When Sn2S3Te (space group P3m1) is calculated with vdW-DF3-opt2, the volume is 25.0 Å³/atom. We ran r²SCAN+SOC on Ba2IrO4 (space group I4/mmm) and found that its density of states within about 0.2 eV of the Fermi level is 0.434 states/eV per atom. When Co3Sn2AgIn2 (space group R3m) (at the lattice parameters of Co3Ni2AgIn2) is calculated with HSE06 hybrid DFT, the calculated band gap is 0.00 eV. When Pb2Se3 (space group R-3c) ((0001) biaxial strain, ε = +0.5%) is calculated with rev-vdW-DF2, the calculated band gap is 0.00 eV. We ran PET-OMat-S (machine-learned potential) on La2RhPdB2N2 (space group P-4m2) and found that its elastic constant C44 is 65.28 GPa, its Poisson's ratio (Hill average) is 0.317, its longitudinal speed of sound in a polycrystal is 5.447 km/s, its transverse speed of sound in a polycrystal is 2.822 km/s and its elastic Debye temperature is 387.0 K. When Nb2CuCS2 (space group P3m1) is calculated with PBEsol+DMFT, the largest lasting moment of a d shell in the paramagnet is 0.052 μB, the largest instantaneous moment of a d shell is 1.673 μB and the mass enhancement of the quasiparticles is 1.066. We ran r2SCAN meta-GGA on Ba2MnSe4 (space group Fmmm) (-3% uniaxial strain along [100], other dimensions held) (remark: not the ground state) and found that its largest spin moment on one atom is 3.396 μB, its energy relative to the unstrained cell is 5.906 meV/atom and its uniaxial stress, positive in tension is -2.396 GPa. We ran BLYP on Mg2Hg3Zn2S7 (space group R3m) and found that its calculated band gap is 0.65 eV. We ran r²SCAN+D3(BJ)-ATM on Si2H8NO2P (space group P2_1/c) and found that its lowest optical phonon at the zone centre (negative if imaginary) is 35.91 cm⁻¹, its mean electronic relative permittivity is 2.803 and its long-wavelength refractive index (mean over directions) is 1.674. We ran HSE06+D3 on diniobium pentoxide (space group P-1) (remark: doubtful: a label or description may not fit the structure that was computed) and found that its volume is 13.2 Å³/atom. When Nb2O5 (C2/c) is measured, the volume is 11.91 Å³/atom (diffraction). When BaSrZnP2 (space group Cmc2_1) is calculated with LMBJ, the hole mass (harmonic mean over directions) is 0.444 m_e. We ran r²SCAN+SOC on Ti4CoCu (space group P4/mmm) and found that its density of states within about 0.2 eV of the Fermi level is 0.557 states/eV per atom, its largest spin moment on one atom is 1.080 μB and its largest orbital moment on one atom, in size is 0.033 μB. When C5H4N2O3Se2 (space group P-1) is calculated with r²SCAN+D4, the hole mass (harmonic mean over directions) is 2.254 m_e. We ran rev-vdW-DF2 on NbMo2S3Se3 (space group P3m1) (-1% uniaxial strain along [1-100]) and found that its volume is 19.4 Å³/atom. We ran PET-OMat-S (machine-learned potential) on HgMgTe2 (space group P3m1) and found that its volume is 35.7 Å³/atom. When Nb3Mo5 (space group Imm2) is calculated with PET-OMAD-S (machine-learned potential), the shear modulus (Hill average) is 73.32 GPa, the Young's modulus (Hill average) is 197.7 GPa, the Poisson's ratio (Hill average) is 0.348, the longitudinal speed of sound in a polycrystal is 5.662 km/s, the transverse speed of sound in a polycrystal is 2.735 km/s and the elastic Debye temperature is 362.8 K.